First-principles data

At the r2SCAN+rVV10 level, As1 I1 Te1 (space group No. 7) shows a formation energy of -0.09 eV/atom.
According to r2SCAN, for the best-conducting or the mean polarisation, Ca1 Cd1 Mg1 (space group No. 38) has an energy of the lowest plasmon for the best-conducting or the mean polarisation of 10.29 eV.
According to PBEsol, fully quasi-harmonic, Be2 Mg1 N2 (space group No. 164) has a mean linear thermal expansion at 300 K in the full quasi-harmonic approximation by PBEsol of 8.6 10⁻⁶/K.
At the r2SCAN level, Hf1 Mg1 Sb2 Y2 (space group No. 115) shows a resistivity at 300 K of 51.6 μΩ cm.
According to r2SCAN+rVV10, hafnium mononitride (space group No. 194) has a formation energy of -1.61 eV/atom. Measurements on HfN (Fm-3m) find a formation enthalpy of -374 kJ/mol, or -1.938 eV/atom (298 K).
According to r2SCAN, Al1 Fe1 Ir2 (space group No. 123) has a density of 14.45 g/cm³, an energy above competing phases of -14 meV/atom, a cohesive energy of 6.26 eV/atom and a states at Fermi level of 0.36 per eV per atom.
According to r2SCAN, averaged at 300 K, Be1 Te4 Zn3 (space group No. 121) has a mean hole mass of 0.501 mₑ.
At the PBEsol with the coupling to phonons level, Bi2 Nb5 (space group No. 139) shows a Sommerfeld coefficient γ of 21.56 mJ/(mol K²).